Calculated properties

* ScHf4Ir3Pt2Sn2Bi2Te (Imm2): r²SCAN enthalpy of formation -0.9 eV atom⁻¹
* MoTe2 (P6_3/mmc): HSE06+D3 computed band gap 1.1 eV [expt.: band gap 1.0 eV (2H)]
* CdMnAlF7 (P2_1/m), temperature: 300: r2SCAN+U (remark: without scattering by spins) maximum directional κ_L at 300 K from the r2SCAN+U phonon Boltzmann transport equation 2.83 W m-1 K-1, average lattice thermal conductivity of the isotopically pure crystal at 300 K (BTE, r2SCAN+U) 2.15 W m-1 K-1, lattice thermal conductivity along the a axis at 300 K from the Boltzmann transport equation with r2SCAN+U 2.06 W m-1 K-1, b-axis κ_L at 300 K from the phonon BTE with r2SCAN+U 2.83 W m-1 K-1, lattice thermal conductivity along the c axis at 300 K (BTE, r2SCAN+U) 1.67 W m-1 K-1
* ZnIn2Se4 (I-4): r2SCAN+rVV10 shear modulus of elasticity 20 GPa, Young's modulus (Y) 51 GPa
* pyrochlore Sm2Zr2O7: r²SCAN shear modulus of elasticity 96 GPa, Young's modulus (Y) 245 GPa [expt.: shear modulus 91 GPa (ultrasonic pulse-echo), Young's modulus 220.1 GPa (polycrystal, 100% dense, pulse-echo)]
* Cu3TiTa3O11 (C222_1), temperature: 300: r²SCAN Tr(κ_L)/3 of the isotopically pure material at 300 K (BTE, r2SCAN functional) 2.32 W m-1 K-1, four-phonon (4ph) share of scattering among the phonons responsible for heat transport at 300 K from the Peierls–Boltzmann equation in r2SCAN 13.4 %, MFP below which phonons contribute 50% of κ_lat at 300 K (r²SCAN, BTE) 6.4 nm
* AlAsO4 (P2/c): r²SCAN lattice contribution to the thermal conductivity along a at 300 K (Boltzmann transport, r2SCAN functional) 26.78 W m-1 K-1, b-axis κ_l at T = 300 K obtained by solving the BTE with the r²SCAN functional 22.13 W m-1 K-1, c-axis lattice thermal conductivity at 300 K from the Boltzmann transport equation with r2SCAN 29.33 W m-1 K-1, MFP below which phonons contribute 50% of κ_lat at 300 K (r²SCAN, BTE) 67.5 nm, Tr(κ_L)/3 of the isotopically pure material at 300 K (BTE, r2SCAN functional) 26.19 W m-1 K-1, four-phonon (4ph) share of scattering among the phonons responsible for heat transport at 300 K from the Peierls–Boltzmann equation in r2SCAN 2.0 %
* (01-12) HfTaCN surface (P-3m1): r²SCAN E_vac − E_F 3.9 eV